Simulation summary

formula & symmetry & theory & mean atomic volume [A^3/atom] & lab value \\
\hline
Mg2NbO2F3 & Pmn21 & r2SCAN0 & 11.4 & - \\
KSn₃RuF₃ (potassium tin ruthenium fluoride) & Pm3̄m, No. 221 & r2SCAN+rVV10 & 17.7 & - \\
Zn(C₂H₃O₂)₂·2H₂O & C2/c, No. 15 & r2SCAN+rVV10 & 8.6 & volume = 9.86 Å³/atom (292 K, diffraction) \\
Ti₃GaC (titanium gallium carbide) & Pm3̄m, No. 221 & r2SCAN & 14.2 & - \\